Computed values

LDA run on InSbS₃ (C2/m) finished: V/N = 24 A^3/atom
rev-vdW-DF2 run on AlPS₄ (P4̄2c), (001) plane strained biaxially by +1% finished: V/N = 24 A^3/atom [experiment: unstrained AlPS4 (P222): volume = 23.99 Å³/atom (diffraction)]
PBEsol run on MgScGe2 (Amm2), -1.6% biaxial strain in the (001) plane finished: V/N = 18 A^3/atom
PBE run on HfZrSi2O8 (I-4m2) finished: cell length a = 6.649 Å, c-axis length = 6.018 Å, crystallographic density Dx = 5.666 g/cm3, mean nearest-neighbour (NN) spacing = 1.723 Å, min. Hf–1NN distance = 2.135 Å, longest Hf–neighbour distance in the first coordination sphere = 2.269 Å
PBEsol run on calcite-type GaBO₃ finished: cell length a = 4.590 Å, c-axis length = 14.17 Å, crystallographic density Dx = 4.952 g/cm3, mean nearest-neighbour (NN) spacing = 1.505 Å [experiment: a = 4.566, c = 14.176 Å (single crystal, 100 K, single-crystal X-ray diffraction)]
r²SCAN run on IrCa₂O₄ (Cmce) finished: V/N = 13 A^3/atom [experiment: IrCa2O4 (P-62m): volume = 11.70 Å³/atom (diffraction)]
r²SCAN run on hexagonal ZnTe (P6₃mc) (remark: doubtful) finished: minimum optical phonon frequency ω_min at the Γ point (imaginary modes negative) = 42.51 cm⁻¹
PBEsol run on stannite Cu2CdSnS4 (I-42m), +2.4% biaxial strain in the (001) plane, other dimensions held finished: energy difference ΔE with respect to the unstrained lattice = 10.72 meV/atom, average in-plane stress (tensile positive) = 3.481 GPa
PBEsol run on Sn₂GeSeTe₂ (P3̄m1) (remark: without LO-TO splitting) finished: highest phonon wavenumber at q = 0 (without LO–TO splitting) = 160 cm⁻¹
PBEsol run on ordered ZnS₀.₅Te₀.₅ (R3m), [0001] axis strained uniaxially by +2.25% finished: calculated bandgap = 0.2 eV [experiment: unstrained ZnS0.5Te0.5 (alloy): band gap = 2.36 eV]
LDA run on TiPtNi2Si4 (Pm), on the lattice of HfPtNi2Si4 finished: density of states within about 0.2 eV of the Fermi energy = 0.476 states/eV per atom
rVV10 run on 2H-WTe₂ finished: Voigt–Reuss–Hill shear modulus = 28.91 GPa, VRH-averaged elastic modulus E = 70.17 GPa, E − E(Pmn21) = 33.02 meV/atom, ν (Hill average) = 0.214 [experiment: WTe2 (Pmn21): Young's modulus = 149.1 GPa (monolayer)]
vdW-DF-C09 run on In₃GaSbBi₃ (Pmm2) finished: calculated bandgap = 0.0 eV
LAK run on L11 NiCu (R-3m) finished: V/N = 11 A^3/atom
rVV10 run on InB₅N₆ (P6̄m2) (remark: doubtful) finished: density of states within about 0.4 eV of the Fermi energy = 0.100 states/eV per atom
PBE+D3(BJ) run on CuI (P3m1), (0001) plane strained biaxially by -1% finished: electron effective mass = 0.21 mₑ [experiment: unstrained CuI (F-43m): electron mass = 0.3 m_e (from emission band temperature shift, exciton-electron collision emission)]